Computed values

## Pb2Sn4ZnHgSe8 (space group C2/m)
PET-OMat-S (machine-learned potential) results
mean atomic volume: 27.0 Å^3/atom

## CaLa2Pt2 (space group P4/mbm)
PBEsol results
mean atomic volume: 25.5 Å^3/atom

## Li4MgCdCo2N4 (space group Pm)
LDA results
remark: not the ground state
mean atomic volume: 9.5 Å^3/atom

## CSn3 (space group Pmmn)
r²SCAN results
mean atomic volume: 24.8 Å^3/atom

## Rb2InGaAs2O (space group Cm)
optB88-vdW results
mean atomic volume: 26.7 Å^3/atom

## Si6Ge5C (space group P31m)
HSE06 results
mean atomic volume: 18.9 Å^3/atom

## SrAg2Si2 (strontium silver silicide) (space group Fmmm)
PBEsol results
mean atomic volume: 19.5 Å^3/atom
expt.: SrAg2Si2 (I4/mmm): volume 20.11 Å³/atom (diffraction)

## Mg5Zr2Ta2 intermetallic (space group Immm)
HSEsol results
mean atomic volume: 21.0 Å^3/atom

## AlInGa2O6 (space group P31)
PBEsol results
mean atomic volume: 14.3 Å^3/atom

## CaAg4Sb (calcium silver antimonide) (space group F-43m)
OFR2 results
mean atomic volume: 20.4 Å^3/atom

## Na2LiMoO3F3 (space group R3)
CHGNet 0.3.0 (machine-learned potential) results
mean atomic volume: 13.0 Å^3/atom

## ZrNiGe (zirconium nickel germanide) (space group P6_3mc)
SevenNet-0 (machine-learned potential) results
mean atomic volume: 16.1 Å^3/atom

## Ba3Sr3ZrO8 (barium strontium zirconium oxide) (space group C2/m)
PBEsol results
mean atomic volume: 18.8 Å^3/atom

## Al4SbTe3 (space group I4/mmm)
PET-MAD-S 1.6 (machine-learned potential) results
mean atomic volume: 24.1 Å^3/atom

## Bi2InSbSTe5 (space group Pm)
PET-OMAD-S+D3(BJ) (machine-learned potential) results
mean atomic volume: 28.7 Å^3/atom

## VMoMn2Co12 intermetallic (space group Imm2)
MACE-MPA-0 (machine-learned potential) results
mean atomic volume: 11.3 Å^3/atom

## CsRbAg6Te3S (space group Cm)
r²SCAN results
mean atomic volume: 35.9 Å^3/atom

## WMo2Se6 (tungsten molybdenum selenide) (space group Cm)
rev-vdW-DF2 results
mean atomic volume: 20.5 Å^3/atom

## Sr5N2Se2 (space group C2/m)
PET-MAD-S 1.6 (machine-learned potential) results
mean atomic volume: 26.5 Å^3/atom

## NiSn2 (space group Pnma)
r2SCAN+rVV10 results
mean atomic volume: 19.7 Å^3/atom

## Cu2ZnGeS2Se2 (space group Pmn2_1)
r²SCAN results
mean atomic volume: 20.1 Å^3/atom

## Ca3Co4Ga2 intermetallic (space group C2/m)
PBEsol results
mean atomic volume: 18.1 Å^3/atom

## CsLaTe2 (cesium lanthanum telluride) (space group C2/m)
PET-OMAD-S (machine-learned potential) results
mean atomic volume: 41.7 Å^3/atom

## YCu2AlGa intermetallic (space group Fmm2)
PBEsol results
mean atomic volume: 16.8 Å^3/atom